{"formula": "Zn2P2S6", "sg": "C2/m, #12", "xc": "HSE06", "theoretical E_g [eV]": 3.2, "measured": "band gap 3.4 eV"}
{"formula": "Sr3GaAlAs4", "sg": "C2", "xc": "HSE06", "theoretical E_g [eV]": 1.6}
{"formula": "cubic Rb2TeBr6", "xc": "HSE06", "theoretical E_g [eV]": 2.4, "measured": "optical gap 2.07 eV (powder, UV-visible absorption edge)"}
{"formula": "Cs6LaSc(AsO4)4", "sg": "P2/c", "xc": "HSE06", "theoretical E_g [eV]": 5.7}
{"formula": "K2HfCl6", "sg": "P21/c, #14", "xc": "HSE06", "theoretical E_g [eV]": 5.6}
{"formula": "Li2ZnF4", "sg": "P4122, #91", "xc": "HSE06", "theoretical E_g [eV]": 7.7}
{"formula": "Gd3Ni2", "sg": "C2/m, #12", "xc": "r2SCAN", "theoretical E_g [eV]": 0.0}
{"formula": "Ra2ThO4", "sg": "Pbam, #55", "xc": "r2SCAN", "theoretical E_g [eV]": 3.3}
{"formula": "Sr2ZnO2Cl2", "sg": "I4/mmm, #139", "xc": "an optimally tuned hybrid with spin-orbit coupling", "theoretical E_g [eV]": 4.2, "measured": "band gap 3.66 eV (powder, 295 K, diffuse reflectance)"}
{"formula": "VO(AsO4)", "sg": "P4/n, #85", "xc": "HSE06", "theoretical E_g [eV]": 3.8}
{"formula": "NiGe", "sg": "P6/mmm, #191", "case": "no spin", "xc": "r2SCAN", "theoretical E_g [eV]": 0.0}
{"formula": "V2AlC MAX phase", "xc": "r2SCAN+rVV10", "theoretical E_g [eV]": 0.0, "measured": "band gap 0 eV (MAX phase, a metal, no gap)"}
{"formula": "YPtZn", "sg": "Pnma, #62", "xc": "r2SCAN", "theoretical E_g [eV]": 0.0}
{"formula": "Li2CeAs2", "sg": "P-3m1", "xc": "r2SCAN+rVV10", "theoretical E_g [eV]": 0.8}
{"formula": "SnGe2O6", "sg": "P42/mnm", "xc": "HSE06", "theoretical E_g [eV]": 3.3}
{"formula": "rhombohedral BiI3", "sg": "R-3, #148", "xc": "HSE06", "theoretical E_g [eV]": 3.1, "measured": "optical gap 1.67 eV (rhombohedral R-3, single crystal)"}
{"formula": "Na2ZrCl6", "sg": "R-3, #148", "xc": "HSE06", "theoretical E_g [eV]": 4.9}
{"formula": "TbBi2O4Cl", "sg": "P4/mmm, #123", "xc": "HSE06", "remark": "4f levels left out", "theoretical E_g [eV]": 2.4}
{"formula": "CsNa2PO4", "sg": "Cmcm, #63", "xc": "HSE06", "theoretical E_g [eV]": 5.5}
{"formula": "NbO2Cl", "sg": "P21/m, #11", "xc": "HSE06", "theoretical E_g [eV]": 4.0}
{"formula": "Ta3Nb2Sn2Te2", "sg": "Cm, #8", "xc": "PBE", "theoretical E_g [eV]": 0.0}
{"formula": "Ni3B12S8", "sg": "R-3m, #166", "xc": "HSE06", "theoretical E_g [eV]": 1.1}
{"formula": "SrSc2Se4", "sg": "Pnma, #62", "xc": "HSE06", "theoretical E_g [eV]": 1.8}
{"formula": "ThPd2GeSi", "sg": "I4mm, #107", "xc": "r2SCAN+rVV10", "theoretical E_g [eV]": 0.0}